[PBE+D3] Ba2Cs2Cl3Br3 (P-4m2, #115), on the lattice of Cs2Pb2Cl3Br3: calculated energy gap = 4.28 eV
[RPBE+D3] K4Cl3Br (R-3m), +3% biaxial strain in the (0001) plane: directionally averaged hole effective mass (harmonic mean) = 2.622 m_e
[r2SCAN] BiLiTeO6 (Imma, #74), +0.5% biaxial strain in the (001) plane: largest O–ligand distance in the first coordination shell = 2.097 angstrom, ε_⊥ (normal to the (001) plane) = -0.381 %
[PBEsol] Ti2W2SeTe7 (P3m1, #156): DOS within ~0.4 eV of E_F = 0.441 states/eV per atom
[PBEsol] Ni3Fe (R-3m), -2% biaxial strain in the (0001) plane: volume per atom = 10.3 A^3/atom [measured: unstrained Ni3Fe (Pm-3m): volume 11.14 Å³/atom (diffraction)]
[PBEsol] CuCo6 (P-3m1, #164): DOS within ~0.4 eV of E_F = 0.921 states/eV per atom, near-E_F spin polarization = -48.76 %, maximum site-projected spin moment = 1.586 μ_B
[PBEsol] trigonal Te: shear modulus (VRH average) = 23.51 GPa, aggregate Young's modulus Y (VRH) = 58.08 GPa, elastic constant C11 = 53.87 GPa, elastic constant C12 = 13.10 GPa, elastic constant C13 = 33.76 GPa, elastic constant C33 = 88.38 GPa [measured: shear modulus 16.7 GPa (polycrystal, 298 K), Young's modulus 41 GPa, C11 34.4 GPa (trigonal, single crystal, 298 K), C12 9 GPa (single crystal, 293 K, ultrasonic), C13 24.9 GPa (trigonal, single crystal, constant electric field), C33 72.2 GPa (trigonal, adiabatic)]
[rev-vdW-DF2] Sb2Se2Te, 2D slab (remark: without LO-TO splitting): highest phonon wavenumber at q = 0 (without LO–TO splitting) = 191 cm^-1
[LDA] TaHf3S3Se5, 2D slab, +2% biaxial strain in its plane: average nearest-neighbor distance ⟨d_NN⟩ = 2.539 angstrom, thickness t measured between outermost atomic centres = 3.208 angstrom, smallest first-neighbour distance of selenium = 2.584 angstrom, largest Se–ligand distance in the first coordination shell = 2.664 angstrom
[PBEsol] VInLi4O6 (Cm, #8) (remark: doubtful): directionally averaged hole effective mass (harmonic mean) = 2.326 m_e
[PBEsol] Ag2AuCo (Pmm2, #25), spins ferromagnetic: magnetic moment per atom = 0.42 μB per atom
[r2SCAN] β-FeB (Pnma): magnetic moment per atom = 1.09 μB per atom [measured: saturation moment per atom 0.56 μB (FeB type, bulk magnetic measurements)]
[PBEsol] In3Cu3Ag4 (Amm2, #38), at 10 GPa: a-axis length = 4.561 angstrom, cell parameter along the b axis = 2.848 angstrom, c = 23.89 angstrom, mass density = 10.34 g/cm3, average nearest-neighbor distance ⟨d_NN⟩ = 2.693 angstrom
[LDA] In2B4NSb5 (P3m1): volume per atom = 19.4 A^3/atom
[PBEsol] CsCl-type CsBr (Pm-3m): shear modulus (VRH average) = 9.48 GPa, aggregate Young's modulus Y (VRH) = 23.69 GPa, elastic constant C11 = 31.13 GPa, elastic constant C12 = 8.15 GPa, elastic constant C44 = 8.33 GPa [measured: shear modulus 8.8 GPa (cubic, 293 K, polycrystal average from single-crystal data), Young's modulus 22 GPa, C11 30.91 GPa (single crystal, 300 K), C12 8.07 GPa (CsCl type, single crystal, 298 K), C44 7.521 GPa (300 K)]
[EAM (force field)] Mg2Pb (Fm-3m), +2% uniaxial strain along [110], other dimensions held: elastic strain energy = 1.009 meV/atom, applied uniaxial stress (σ > 0 for tension) = 0.525 GPa
[PBE] Sn4S7Se (R3m): bulk elastic modulus = 37 GPa
[HSE06] AlFeBi2O6 (R-3, #148), +2% biaxial strain in the (0001) plane, other dimensions held: calculated energy gap = 2.73 eV
[LDA] C, 2D slab, +2.4% biaxial strain in its plane: calculated energy gap = 0.00 eV
[PBE] CoMn3Si4 (R3, #146), -3% uniaxial strain along [0001]: DOS within ~0.2 eV of E_F = 0.607 states/eV per atom, near-E_F spin polarization = -19.27 %, maximum site-projected spin moment = 0.662 μ_B, applied uniaxial stress (σ > 0 for tension) = -10.74 GPa
[PBE+U] FeLiS2O8 (P21, #4): maximum site-projected spin moment = 4.350 μ_B [measured: FeLiS2O8 (P21/c): ordered moment 4.33 μB (for Fe, 1.85 K, neutron powder diffraction)]
[PBE] PtAs2 (C2/c, #15) (remark: doubtful): directionally averaged hole effective mass (harmonic mean) = 1.051 m_e
[PBE] NbSrBaO4 (I4mm, #107): volume per atom = 15.7 A^3/atom
[SevenNet-l3i5 (machine-learned potential)] ordered V3Al0.5In0.5 (Pm-3, #200): shear modulus (VRH average) = 26.16 GPa, aggregate Young's modulus Y (VRH) = 73.86 GPa, elastic constant C11 = 160.6 GPa, elastic constant C12 = 129.2 GPa, elastic constant C44 = 36.82 GPa, Poisson's ratio (Hill) = 0.412
[LDA] Pb3Na (P4/mmm, #123), -2.25% biaxial strain in the (110) plane, other dimensions held (remark: doubtful): DOS within ~0.2 eV of E_F = 0.435 states/eV per atom, average Fermi velocity = 6.643 10⁵ m/s, elastic strain energy = 6.824 meV/atom, half-trace of the in-plane stress tensor (compression negative) = -2.226 GPa
[r2SCAN] Zr3C2 (P63/mmc, #194), at 8 GPa: calculated energy gap = 0.00 eV
[PBE] NiTiGeSi (Pm, #6): volume per atom = 14.5 A^3/atom
[SevenNet-l3i5 (machine-learned potential)] YAgSe2 (P3m1, #156): elastic constant C44 = 14.52 GPa
[PET-OMat-S (machine-learned potential)] ordered Mg0.6Zn0.4O (I4/mmm, #139), at 20 GPa: volume per atom = 8.9 A^3/atom
[PBE+U] Ir4Gd3As4 (I-43m, #217): magnetic moment per atom = 1.99 μB per atom
[PBEsol] Ti2PbBaO6 (Pmm2, #25), -1.6% biaxial strain in the (010) plane: volume per atom = 12.4 A^3/atom
[r2SCAN] ordered ZnS0.5Se0.5 (P3m1, #156): electron band mass = 0.17 m_e